Hg3PdGa2Al3 [P-62m] by LDA (remark: doubtful) => N(E) within ~0.2 eV of EF 0.403 states/eV per atom
PtAgF6 [R-3], +2% uniaxial strain along [1-100] by PBEsol => N(E) within ~0.2 eV of EF 0.975 states/eV per atom, strain energy per atom 0.010 meV per atom, uniaxial stress σ (positive in tension) 0.371 GPa
Ti2W2Co2NiPt [Cmmm], (001) in-plane biaxial strain of -1% by PBEsol => N(E) within ~0.2 eV of EF 0.940 states/eV per atom, strain energy per atom 2.479 meV per atom, average in-plane normal stress (+ tensile, − compressive) -2.931 GPa
VAg8 [I4/mmm] by WC => N(E) within ~0.2 eV of EF 0.700 states/eV per atom, spin polarisation near the Fermi level 48.88 %, largest local spin magnetic moment μ_spin 2.478 Bohr magnetons
PdAuBi2 [P-3m1], at 2 gigapascals by HSE06 => N(E) within ~0.2 eV of EF 0.297 states/eV per atom, average vF 9.813 10⁵ m/s
InBAs2 [P3m1], at the lattice parameters of InBP2 by r2SCAN => N(E) within ~0.2 eV of EF 0.163 states/eV per atom
MnPd2Ga [Fm-3m] by AM05 => N(E) within ~0.2 eV of EF 0.496 states/eV per atom, average vF 6.497 10⁵ m/s, spin polarisation near the Fermi level -20.62 %, largest local spin magnetic moment μ_spin 3.797 Bohr magnetons
CrIrPd6 [P4/mmm] by MS-B86bl (remark: doubtful) => N(E) within ~0.2 eV of EF 1.295 states/eV per atom, spin polarisation near the Fermi level 18.06 %, largest local spin magnetic moment μ_spin 3.263 Bohr magnetons
hcp rhodium [P6_3/mmc] by HSE06 => N(E) within ~0.2 eV of EF 1.113 states/eV per atom
PtAuSb2 [P-3m1], at the lattice parameters of PtAuBi2 by WC => N(E) within ~0.2 eV of EF 0.478 states/eV per atom, average vF 6.070 10⁵ m/s
Nb2Ti3Cu4 [P-3m1] by HSE06 => N(E) within ~0.2 eV of EF 0.770 states/eV per atom
TiCuAl2 [P4/mmm], at the lattice parameters of TiPtAl2 by r2SCAN => N(E) within ~0.2 eV of EF 0.493 states/eV per atom, average vF 4.385 10⁵ m/s, VRH shear modulus G 66.89 GPa, E_VRH 164.9 GPa, elastic constant C11 175.3 GPa, elastic constant C12 59.83 GPa
In6Al2O [Fm-3m] by HSE06 => N(E) within ~0.2 eV of EF 0.386 states/eV per atom
Cd2LaInSi [I4mm] by M06-SX => N(E) within ~0.2 eV of EF 0.379 states/eV per atom
La2NiAlO6 [R-3] by TASK => N(E) within ~0.2 eV of EF 0.304 states/eV per atom, spin polarisation near the Fermi level 100 %, largest local spin magnetic moment μ_spin 0.956 Bohr magnetons
ZrTaPt8 [Cmmm] by WC => N(E) within ~0.2 eV of EF 1.027 states/eV per atom
TaPd [P4/nmm], +2% uniaxial deformation along [100], cell otherwise fixed by PBEsol => N(E) within ~0.2 eV of EF 0.566 states/eV per atom, average vF 4.362 10⁵ m/s, strain energy per atom 5.598 meV per atom, uniaxial stress σ (positive in tension) 5.436 GPa
L12 Fe3Ga, uniaxially strained by -0.75% along [111] by LDA => N(E) within ~0.2 eV of EF 0.781 states/eV per atom, average vF 2.591 10⁵ m/s, spin polarisation near the Fermi level 6.65 %, largest local spin magnetic moment μ_spin 2.172 Bohr magnetons, strain energy per atom 0.719 meV per atom, uniaxial stress σ (positive in tension) -2.607 GPa [experimental value: unstrained Fe3Ga (Fm-3m): ordered moment 2.5 μB (for Fe)]
V2CAs2 [R-3m], +1.5% (0001) biaxial strain, out-of-plane dimension fixed by rev-vdW-DF2 (remark: doubtful: the average over energy may be far from the value at the Fermi level itself, and can even change the other way) => N(E) within ~0.2 eV of EF 0.695 states/eV per atom
Ir3Ni2Cu [P3m1] by LDA (VWN) => N(E) within ~0.2 eV of EF 1.319 states/eV per atom
Ca2ZrTaO6 [Fm-3m] by r2SCAN => N(E) within ~0.2 eV of EF 0.202 states/eV per atom
Co4PdCu [P-6] by LDA => N(E) within ~0.2 eV of EF 0.960 states/eV per atom, spin polarisation near the Fermi level -70.26 %, largest local spin magnetic moment μ_spin 1.685 Bohr magnetons
Y3Pt2Ni3 [P-62m], at the lattice parameters of Y3Pt2Au3 by TPSS => N(E) within ~0.2 eV of EF 0.797 states/eV per atom
YScAu2Si2 [P3m1] by HSE06 (remark: doubtful: the average over energy may be far from the value at the Fermi level itself, and can even change the other way) => N(E) within ~0.2 eV of EF 0.351 states/eV per atom
W6NiGa [Pm-3] by LDA => N(E) within ~0.2 eV of EF 0.551 states/eV per atom
FeSn4 [P4/mcc], +1.5% biaxial strain in the (001) plane, other dimensions held by HSE06 (remark: doubtful) => N(E) within ~0.2 eV of EF 0.134 states/eV per atom
CaPdPO6 [P312], (0001) in-plane biaxial strain of -3.6% by PBEsol (remark: doubtful: the average over energy may be far from the value at the Fermi level itself, and can even change the other way) => N(E) within ~0.2 eV of EF 0.676 states/eV per atom
IrRh2Fe3Pt2 [Fmmm] by PBEsol => N(E) within ~0.2 eV of EF 0.849 states/eV per atom, spin polarisation near the Fermi level 6.33 %, largest local spin magnetic moment μ_spin 2.953 Bohr magnetons
HfZr2Ag [P4/mmm] by HSE12 => N(E) within ~0.2 eV of EF 0.472 states/eV per atom, average vF 3.968 10⁵ m/s
Nb7Ru [Im-3m] by AM05 => N(E) within ~0.2 eV of EF 1.131 states/eV per atom
V2InO6 [C2/m] by PBEsol => N(E) within ~0.2 eV of EF 0.376 states/eV per atom, spin polarisation near the Fermi level 88.45 %, largest local spin magnetic moment μ_spin 0.499 Bohr magnetons
Mg6CdAl [P4/mmm], at the lattice parameters of Mg6InAl by LDA => N(E) within ~0.2 eV of EF 0.402 states/eV per atom